## Li6S2Se (I4/mmm), +0.75% biaxial strain in the (001) plane
TASK results
calculated VBM–CBM gap: 4.8 eV

## GaIn2As3 (Imm2)
r2SCAN+D3(BJ) results
calculated VBM–CBM gap: 0.2 eV

## PdAuLaGe2 (I-4m2)
HSE12 results
calculated VBM–CBM gap: 0.0 eV

## TiNa2TeO6 (R3), -2.4% biaxial strain in the (0001) plane, other dimensions held
hybrid DFT (HSE06) results
calculated VBM–CBM gap: 4.8 eV

## V2ZrN3 (R32)
PBEsol+DMFT results
calculated VBM–CBM gap: 0.0 eV

## Sn2Ru3Nb2 (R3m)
hybrid DFT (HSE06) results
calculated VBM–CBM gap: 0.7 eV

## alpha-lead monoxide (P4/nmm)
GLLB-SC results
calculated VBM–CBM gap: 2.5 eV
observed: band gap = 1.9 eV (tetragonal alpha-PbO, optical measurement)

## Ga3BP3Sb (Amm2), on the lattice of Al3BP3Sb
RS-DDH results
calculated VBM–CBM gap: 1.4 eV

## PtTiS2Se2 (C2/m), on the lattice of SnPtS2Se2
HISS+SOC results
calculated VBM–CBM gap: 1.1 eV

## MoHfGe4 (C2/m), on the lattice of NbMoGe4
DFT-PBEsol results
calculated VBM–CBM gap: 0.0 eV

## TaNaOCl4 (C2), -2.4% biaxial strain in the (100) plane
HSE06+D3(BJ) results
calculated VBM–CBM gap: 4.0 eV

## silicon phosphide (SiP) (R-3m)
HSE06+D3(BJ) results
calculated VBM–CBM gap: 0.6 eV
observed: SiP (Cmc21): band gap = 1.71 eV